Crystal & Symmetry & Functional & Remark & Formation energy [eV per atom] & experimental value \\
\hline
matlockite-type bismuth oxyiodide & - & rVV10 & - & -1.06 & - \\
InVO4 & Cmcm & HSE06+D3 & - & -2.09 & - \\
Heusler Ru2MnSi & Fm-3m & r²SCAN+D3 & - & -0.60 & - \\
USi2 & I41/amd & revTPSS & - & -0.41 & formation enthalpy = -0.451 eV/atom (direct-reaction calorimetry) \\
gamma′-trinickel aluminide & - & DFT-HSE06 & - & -0.46 & formation enthalpy = -36.6 kcal/mol (L1_2) \\
sylvanite (AgAuTe$_{4}$) & - & optB88-vdW & - & -0.06 & - \\
Cs$_{2}$MgGe$_{3}$Se$_{8}$ & P2$_{1}$2$_{1}$2$_{1}$ & HSEsol & - & -0.82 & - \\
ilmenite iron(II) titanate & - & optB88-vdW & - & -2.47 & formation enthalpy = -288.5 kcal/mol (ilmenite) \\
Na$_{3}$MoO$_{4}$Cl & P4/nmm & r²SCAN+D3 & - & -2.23 & - \\
Bi$_{2}$WO$_{6}$ (bismuth tungstate) & Pca2$_{1}$ & revTPSS & - & -1.71 & formation enthalpy = -1441 kJ/mol (oxide-melt solution calorimetry) \\
Y5Pb3 & P63/mcm & SCAN & - & -0.84 & formation enthalpy = -518.4 kJ/mol (high-temperature direct synthesis calorimetry) \\
Ca$_{3}$Cr$_{2}$Si$_{3}$O$_{12}$ & Ia$\bar{3}$d & SCAN & - & -3.14 & formation enthalpy = -6034.6 kJ/mol (uvarovite, 298 K) \\
cubic SrTiO3 & Pm-3m & BEEF-vdW & - & -3.19 & formation enthalpy = -397 kcal/mol (perovskite, 298 K) \\
TlSe-type thallium monosulfide & - & r²SCAN, corrected for spin-orbit coupling & - & -0.28 & formation enthalpy = -52.72 kJ/mol (298 K) \\
chalcopyrite lithium gallium telluride & I$\bar{4}$2d & vdW-DF3-opt2 & - & -0.59 & - \\
Ni$_{2}$ZrSn & Fm$\bar{3}$m & HSE06+D3 & - & -0.72 & - \\
RbCuZrSe3 & Cmcm & DFT-r2SCAN & - & -1.33 & - \\
HfAg & P4/nmm & DFT-PBEsol & - & -0.15 & - \\
NbI$_{5}$ (niobium pentaiodide) & P$\bar{1}$ & revPBE & it relaxed far from the starting structure & -0.47 & NbI5 (phase not stated): formation enthalpy = -270.3 kJ/mol (298 K) \\
Ni2TiAl & Fm-3m & r²SCAN+rVV10 & - & -0.63 & - \\
Ruddlesden-Popper Ba$_{3}$Zr$_{2}$S$_{7}$ & P4$_{2}$/mnm & optB88-vdW & - & -2.08 & - \\
In$_{4}$Se$_{3}$ (tetraindium triselenide) & Pnnm & r²SCAN+rVV10 & - & -0.55 & - \\
B2 ScAg & Pm$\bar{3}$m & r²SCANh & - & -0.26 & formation enthalpy = -52.5 kJ/mol, or -0.272 eV/atom \\
Ta$_{4}$AlC$_{3}$ MAX phase & - & r²SCAN+rVV10, corrected for spin-orbit coupling & - & -0.68 & - \\
zinc-blende cadmium telluride & F$\bar{4}$3m & rev-vdW-DF2 & - & -0.38 & formation enthalpy = -100 kJ/mol (metal solution calorimetry) \\
Pt2Si & I4/mmm & r²SCAN-L & - & -0.64 & formation enthalpy = -0.737 eV/atom (298 K) \\
BeAl$_{6}$O$_{10}$ (beryllium hexaaluminate) & P2$_{1}$/c & vdW-DF2 & - & -3.34 & BeAl6O10 (phase not stated): formation enthalpy = -1344.9 kcal/mol (298 K) \\
Sr$_{2}$(VO)$_{3}$(SeO$_{3}$)$_{5}$ & Pnma & DFT-PBE & - & -1.67 & - \\
CsCl-type ScRu & - & DFT-HSE06 & - & -0.66 & formation enthalpy = -89 kJ/mol (powder, direct synthesis calorimetry) \\
FeOCl (iron oxychloride) & Pmmn & optB88-vdW & - & -1.26 & formation enthalpy = -411 kJ/mol (powder, 298.15 K, HCl solution calorimetry) \\
GGG (gadolinium gallium garnet) & - & optB86b-vdW & - & -2.68 & - \\
beta-iron monoboride & - & DFT-HSE06 & - & -0.16 & formation enthalpy = -73 kJ/mol (quoted from thermochemical reference data) \\